Simulation summary

Formula; Space group; Functional; Result; measured
Mg14FeAlO16; Pmmm, No. 47; r2SCAN+U; largest sphere-integrated spin magnetisation 2.60 μ_B; -
Sr2Cr3As2O2; I4/mmm, No. 139; r2SCAN; largest sphere-integrated spin magnetisation 3.13 μ_B; ordered moment 3.34 μB (for Cr, neutron powder diffraction)
Gd2InGe2; P4/mbm, No. 127; r2SCAN; "largest sphere-integrated spin magnetisation 7.12 μ_B; min E(other magnetic orders) − min E(altermagnetic orders) -24 meV per magnetic atom"; -
CsZnAmTe3; Cmcm; r2SCAN+rVV10; "largest sphere-integrated spin magnetisation 6.22 μ_B; min E(other magnetic orders) − min E(altermagnetic orders) -32 meV per magnetic atom"; -